Simulation summary

| Compound | Space group | System | Theory | Remark | Result | experiment |
|---|---|---|---|---|---|---|
| AgFeO2 | C2/c | at 600 K | r²SCAN+U | - | phonon thermal conductivity (κph) 4.0 W/mK; isotopically pure lattice thermal conductivity 4.0 W/mK; lattice thermal conductivity κL for 100 nm grains 3.7 W/mK; phonon thermal diffusivity Dph 1.2 mm²/s; volumetric heat capacity at constant volume 3.19 MJ/(m³ K); heat-capacity-weighted mean anharmonic linewidth relative to frequency (%) 7.2 | - |
| KBPO4F | No. 9 | evaluated at temperature T = 300 K | r2SCAN | - | lattice thermal conductivity along the a axis 4.3 W/mK; lattice thermal conductivity along [010] 4.0 W/mK; κ_lat (c axis) 0.87 W/mK | - |
| double perovskite NaLa2IrO6 | - | evaluated at temperature T = 600 K | r2SCAN | - | phonon thermal conductivity (κph) 1.7 W/mK; isotopically pure lattice thermal conductivity 1.7 W/mK; lattice thermal conductivity κL for 100 nm grains 1.5 W/mK; phonon thermal diffusivity Dph 0.59 mm²/s; volumetric heat capacity at constant volume 2.93 MJ/(m³ K); heat-capacity-weighted mean anharmonic linewidth relative to frequency (%) 5.9 | - |
| ordered AuTe0.5S0.5 | No. 8 | evaluated at temperature T = 600 K | r²SCAN+rVV10 | - | phonon thermal conductivity (κph) 2.2 W/mK; isotopically pure lattice thermal conductivity 2.2 W/mK; lattice thermal conductivity κL for 100 nm grains 1.8 W/mK; phonon thermal diffusivity Dph 1.3 mm²/s; volumetric heat capacity at constant volume 1.69 MJ/(m³ K); heat-capacity-weighted mean anharmonic linewidth relative to frequency (%) 2.7 | - |
| CaY2S4 | Pnma | at 600 K | r2SCAN | - | lattice thermal conductivity along the a axis 1.6 W/mK; lattice thermal conductivity along [010] 2.6 W/mK; κ_lat (c axis) 1.4 W/mK | - |
| Ta2VO6 | No. 12 | evaluated at temperature T = 300 K | r²SCAN+U | - | phonon thermal conductivity (κph) 5.3 W/mK; isotopically pure lattice thermal conductivity 5.3 W/mK; lattice thermal conductivity κL for 100 nm grains 3.7 W/mK; phonon thermal diffusivity Dph 2.1 mm²/s; volumetric heat capacity at constant volume 2.50 MJ/(m³ K); heat-capacity-weighted mean anharmonic linewidth relative to frequency (%) 3.1 | - |
| Ag2AlCr2S6 | No. 12 | evaluated at temperature T = 300 K | r2SCAN | - | lattice thermal conductivity along the a axis 6.0 W/mK; lattice thermal conductivity along [010] 4.2 W/mK; κ_lat (c axis) 7.5 W/mK | - |
| ordered Cs0.5Rb1.5Se | No. 26 | evaluated at temperature T = 300 K | r²SCAN+rVV10 | - | lattice thermal conductivity along the a axis 0.45 W/mK; lattice thermal conductivity along [010] 0.54 W/mK; κ_lat (c axis) 0.44 W/mK | - |
| CsGa3S5 | No. 14 | evaluated at temperature T = 300 K | r²SCAN+rVV10 | - | phonon thermal conductivity (κph) 0.98 W/mK; isotopically pure lattice thermal conductivity 0.98 W/mK; lattice thermal conductivity κL for 100 nm grains 0.75 W/mK; phonon thermal diffusivity Dph 0.68 mm²/s; volumetric heat capacity at constant volume 1.43 MJ/(m³ K); heat-capacity-weighted mean anharmonic linewidth relative to frequency (%) 1.9 | - |
| CdIn4P4Se | No. 160 | evaluated at temperature T = 600 K | r²SCAN+rVV10 | - | lattice thermal conductivity along the a axis 5.9 W/mK; lattice thermal conductivity along [010] 5.9 W/mK; κ_lat (c axis) 3.5 W/mK | - |
| YMgScS4 | No. 74 | evaluated at temperature T = 600 K | r2SCAN | - | lattice thermal conductivity along the a axis 3.8 W/mK; lattice thermal conductivity along [010] 4.3 W/mK; κ_lat (c axis) 4.0 W/mK | - |
| MgZn2Se3 | No. 9 | evaluated at temperature T = 300 K | r2SCAN | - | lattice thermal conductivity along the a axis 12 W/mK; lattice thermal conductivity along [010] 11 W/mK; κ_lat (c axis) 12 W/mK | MgZn2Se3 (alloy, P63mc): thermal conductivity 2.287 W/(m K) (295 K, photopyroelectric calorimetry) |
| YAlWO6 | P-31c | at 600 K | r2SCAN | - | lattice thermal conductivity along the a axis 3.7 W/mK; lattice thermal conductivity along [010] 3.7 W/mK; κ_lat (c axis) 2.8 W/mK | - |
| La2YSbO7 | No. 74 | evaluated at temperature T = 300 K | r2SCAN | - | phonon thermal conductivity (κph) 2.6 W/mK; isotopically pure lattice thermal conductivity 2.6 W/mK; lattice thermal conductivity κL for 100 nm grains 1.9 W/mK; phonon thermal diffusivity Dph 1.1 mm²/s; volumetric heat capacity at constant volume 2.28 MJ/(m³ K); heat-capacity-weighted mean anharmonic linewidth relative to frequency (%) 3.9 | - |
| LaCuTeS | No. 14 | evaluated at temperature T = 600 K | r2SCAN | - | lattice thermal conductivity along the a axis 0.78 W/mK; lattice thermal conductivity along [010] 1.2 W/mK; κ_lat (c axis) 0.83 W/mK | - |
| orthorhombic silicon disulfide | No. 72 | evaluated at temperature T = 300 K | r²SCAN+rVV10 | - | lattice thermal conductivity along the a axis 1.1 W/mK; lattice thermal conductivity along [010] 1.2 W/mK; κ_lat (c axis) 36 W/mK | - |
| rhabdophane-type samarium phosphate | No. 181 | evaluated at temperature T = 600 K | r2SCAN | - | phonon thermal conductivity (κph) 2.3 W/mK; isotopically pure lattice thermal conductivity 2.4 W/mK; lattice thermal conductivity κL for 100 nm grains 2.0 W/mK; phonon thermal diffusivity Dph 0.98 mm²/s; volumetric heat capacity at constant volume 2.40 MJ/(m³ K); heat-capacity-weighted mean anharmonic linewidth relative to frequency (%) 3.7 | - |
| RbHoSe2 | R-3m | at 300 K | r²SCAN+rVV10 | - | lattice thermal conductivity along the a axis 4.0 W/mK; lattice thermal conductivity along [010] 4.0 W/mK; κ_lat (c axis) 2.3 W/mK | - |
| GdZnAsO | No. 129 | evaluated at temperature T = 600 K | r2SCAN | - | phonon thermal conductivity (κph) 3.0 W/mK; isotopically pure lattice thermal conductivity 3.0 W/mK; lattice thermal conductivity κL for 100 nm grains 2.4 W/mK; phonon thermal diffusivity Dph 1.3 mm²/s; volumetric heat capacity at constant volume 2.30 MJ/(m³ K); heat-capacity-weighted mean anharmonic linewidth relative to frequency (%) 4.6 | - |
| MgGaF5 | P212121 | at 300 K | r2SCAN | - | lattice thermal conductivity along the a axis 4.6 W/mK; lattice thermal conductivity along [010] 4.7 W/mK; κ_lat (c axis) 2.6 W/mK | - |
| tetragonal bismuth oxybromide | No. 129 | evaluated at temperature T = 600 K | r²SCAN+rVV10 | - | lattice thermal conductivity along the a axis 2.3 W/mK; lattice thermal conductivity along [010] 2.3 W/mK | - |
| MnSn2O6 | No. 136 | evaluated at temperature T = 600 K | r²SCAN+U | - | phonon thermal conductivity (κph) 13 W/mK; isotopically pure lattice thermal conductivity 13 W/mK; lattice thermal conductivity κL for 100 nm grains 8.3 W/mK; phonon thermal diffusivity Dph 3.8 mm²/s; volumetric heat capacity at constant volume 3.40 MJ/(m³ K); heat-capacity-weighted mean anharmonic linewidth relative to frequency (%) 1.9 | - |
| SrVO3 | P-1 | at 600 K | r²SCAN+U | - | lattice thermal conductivity along the a axis 1.9 W/mK; lattice thermal conductivity along [010] 1.3 W/mK; κ_lat (c axis) 1.3 W/mK | - |
| CdGaPS | R3m | at 300 K | r2SCAN | - | phonon thermal conductivity (κph) 19 W/mK; isotopically pure lattice thermal conductivity 20 W/mK; lattice thermal conductivity κL for 100 nm grains 8.3 W/mK; phonon thermal diffusivity Dph 11 mm²/s; volumetric heat capacity at constant volume 1.66 MJ/(m³ K); heat-capacity-weighted mean anharmonic linewidth relative to frequency (%) 0.74 | - |
| NaInGe2O6 | No. 15 | evaluated at temperature T = 600 K | r2SCAN | - | lattice thermal conductivity along the a axis 1.6 W/mK; lattice thermal conductivity along [010] 1.7 W/mK; κ_lat (c axis) 2.5 W/mK | - |
| PbPa2O6 | No. 164 | evaluated at temperature T = 300 K | r2SCAN | - | phonon thermal conductivity (κph) 3.0 W/mK; isotopically pure lattice thermal conductivity 3.0 W/mK; lattice thermal conductivity κL for 100 nm grains 2.5 W/mK; phonon thermal diffusivity Dph 1.2 mm²/s; volumetric heat capacity at constant volume 2.41 MJ/(m³ K); heat-capacity-weighted mean anharmonic linewidth relative to frequency (%) 4.6 | - |
| CuTa2O6 (copper(II) tantalate) | No. 2 | evaluated at temperature T = 300 K | r2SCAN | - | lattice thermal conductivity along the a axis 12 W/mK; lattice thermal conductivity along [010] 11 W/mK; κ_lat (c axis) 9.6 W/mK | - |
| CoRu | No. 51 | evaluated at temperature T = 600 K | r2SCAN | metallic, and in good metals electrons carry most of the heat; the lattice part leaves out scattering by electrons, so may be too high | lattice thermal conductivity along the a axis 12 W/mK; lattice thermal conductivity along [010] 8.2 W/mK; κ_lat (c axis) 8.1 W/mK | - |
| LiSrN | P42/mmc | at 600 K | r2SCAN | - | phonon thermal conductivity (κph) 5.7 W/mK; isotopically pure lattice thermal conductivity 5.8 W/mK; lattice thermal conductivity κL for 100 nm grains 4.8 W/mK; phonon thermal diffusivity Dph 2.6 mm²/s; volumetric heat capacity at constant volume 2.19 MJ/(m³ K); heat-capacity-weighted mean anharmonic linewidth relative to frequency (%) 4.4 | - |
| γ-In2Se3 | P61 | at 600 K | r²SCAN+rVV10 | - | phonon thermal conductivity (κph) 0.70 W/mK; isotopically pure lattice thermal conductivity 0.70 W/mK; lattice thermal conductivity κL for 100 nm grains 0.53 W/mK; phonon thermal diffusivity Dph 0.49 mm²/s; volumetric heat capacity at constant volume 1.42 MJ/(m³ K); heat-capacity-weighted mean anharmonic linewidth relative to frequency (%) 6.9 | - |
| InSeS | No. 14 | evaluated at temperature T = 300 K | r²SCAN+rVV10 | - | phonon thermal conductivity (κph) 2.1 W/mK; isotopically pure lattice thermal conductivity 2.1 W/mK; lattice thermal conductivity κL for 100 nm grains 1.5 W/mK; phonon thermal diffusivity Dph 1.4 mm²/s; volumetric heat capacity at constant volume 1.50 MJ/(m³ K); heat-capacity-weighted mean anharmonic linewidth relative to frequency (%) 2.7 | - |
| Mg2MnHfO6 | No. 146 | evaluated at temperature T = 600 K | r²SCAN+U | - | lattice thermal conductivity along the a axis 4.5 W/mK; lattice thermal conductivity along [010] 4.5 W/mK; κ_lat (c axis) 4.4 W/mK | - |